First-principles data

Compound	Symmetry	Case	Functional	Remark	Result	expt.
MnFePt6	Fm-3m	-	SevenNet-l3i5 (machine-learned potential)	-	shear modulus (VRH average) 91.00 GPa; E_Hill 242.7 GPa; stiffness matrix element C11 326.5 GPa; stiffness matrix element C12 201.5 GPa; stiffness matrix element C44 117.1 GPa; ν (Hill average) 0.334	-
Al2NP	P-6m2	-	rev-vdW-DF2	-	calculated minimum vertical band gap 0.869 eV	-
lanthanum lutetium oxide (LaLuO₃)	#156	-0.8% biaxial strain in the (0001) plane	LDA	-	volume 13.8 Å³ per atom	-
TiOHCl	#25	-1.6% biaxial strain in the (001) plane	PBE	-	magnetization M 0.24 μB/atom	-
TaP	P-6m2	-	r2SCAN+SOC	-	volume 15.8 Å³ per atom	-
Ba₂TaZrO₆	#123	on the lattice of Ba2TaRuO6	PBEsol	-	density of states N(E) averaged over approximately EF ± 0.2 eV 0.170 states/eV per atom	-
EuCaMn₄P₄	#10	-	PBE	-	calculated E_gap 0.00 eV	-
TiNbCoAl₃	#38	-	PBEsol	-	magnetization M 0.12 μB/atom	-
Ti3ZrN4	C2/m	-	PET-MAD-S 1.6 (machine-learned potential)	-	formation energy -1.95 eV atom⁻¹	-
In₂AsSb	#115	at 3 GPa	HSE06	-	calculated E_gap 0.00 eV	InAs0.50Sb0.50 (alloy, zinc blende, F-43m): band gap 0.11 eV (film, 5 K, magneto-infrared transmission)
Fe7Ni	C2/m	+1% biaxial strain in the (001) plane	LDA	-	lattice parameter a 9.202 angstrom; b lattice parameter 7.876 angstrom; c-axis lattice parameter 2.364 angstrom; crystallographic density Dx 8.854 g/cm³; mean NN distance 2.364 angstrom; minimum first-shell coordination distance d_min of Ni 2.364 angstrom	-
Sc₂InN₃	#164	-	PBE	doubtful: it includes the strain energy of another functional's geometry	formation energy -1.13 eV atom⁻¹	-